Computed values

Task: estimate the MS1 result for Ga2AlAs3 (space group P-3m1) (keeping the In2AlAs3 lattice).
Answer: theoretical band gap 0.0 eV

Task: estimate the r²SCAN result for orthorhombic copper germanium selenide (space group Imm2) (+1% biaxial (001) strain at constant perpendicular cell length).
Answer: mean nearest-neighbour (NN) spacing 2.401 angstrom, distance from germanium to the closest atom in its first coordination shell 2.389 angstrom and maximum distance from Ge to its first-shell neighbors 2.520 angstrom

Task: estimate the r2SCAN-L result for Ru5Al2 (space group R-3m).
Answer: near-Fermi-level density of states (DOS, window half-width ≈ 0.2 eV) 0.812 states/eV per atom, spin polarization around the Fermi energy -4.34 % and maximum local spin moment 1.313 μB

Task: estimate the GGA-PBEsol result for InAlGa2P4 (space group Amm2) (keeping the InAlGa2As4 lattice).
Answer: lowest optical-branch frequency at the BZ center (negative for an imaginary mode) 70.60 cm^-1

Q: What does PET-OMAD-S+D3(BJ) (machine-learned potential) give for InGa3P4 (space group Amm2)?
A: The isotropic average of the lattice thermal conductivity tensor at 300 K is 37.45 W/(m K) and the isotopically pure lattice thermal conductivity κ_pure at 300 K, averaged over x, y and z is 38.86 W/(m K).

Task: estimate the r²SCAN result for ScPO4 (scandium(III) phosphate) (space group P2_1/c).
Answer: average volume per atom 9 Å^3/atom
When ScPO4 (I41/amd) is measured, the volume is 10.43 Å³/atom (diffraction).

Q: What does evGW0@PBEsol give for Rb2TeBr4 (space group I4/mmm) (keeping the Rb2SeBr4 lattice)?
A: The theoretical band gap is 4.2 eV.

Q: What does MACE-MPA-0 (machine-learned potential) give for HgO2 (mercuric peroxide) (space group Pa-3) (P = 5 GPa) (remark: without LO-TO splitting)?
A: The highest Γ-point phonon frequency is 744 cm^-1.

Q: What does DFT-LDA give for Ir2Rh2Cu (space group Cm) (P = 20 GPa)?
A: The average volume per atom is 12 Å^3/atom.

Task: estimate the r2SCAN+SOC result for W5Fe (space group P4/mmm).
Answer: theoretical band gap 0.0 eV

Task: estimate the GGA-PBEsol result for CsMg2Cl5 (space group C2).
Answer: ΔH_f -1.9 eV/atom

Task: estimate the GGA-PBEsol result for stannite copper cadmium tin sulphide (uniaxial strain ε = -1.2% along [001]).
Answer: average volume per atom 21 Å^3/atom

Q: What does HSE give for Ba2Mn2FeCoP4 (space group C222) (P = 9 GPa)?
A: The average volume per atom is 16 Å^3/atom.

Q: What does PBEsol+DMFT give for L12-ordered CoPt3 ((001)-plane biaxial strain: -1.5%)?
A: The highest long-lived on-site d-electron moment in the paramagnetic (PM) phase is 1.711 μB, the largest unscreened (instantaneous) d-shell local moment is 1.958 μB and the quasiparticle mass renormalization is 3.526.

Q: What does GW (G0W0@r2SCAN) give for CsRb5Au2Br4 (space group C2/m)?
A: The theoretical band gap is 5.5 eV.

Q: What does r2SCAN+rVV10 give for Ca2IrNi (space group R3m) (keeping the Sr2IrNi lattice)?
A: The theoretical band gap is 0.0 eV.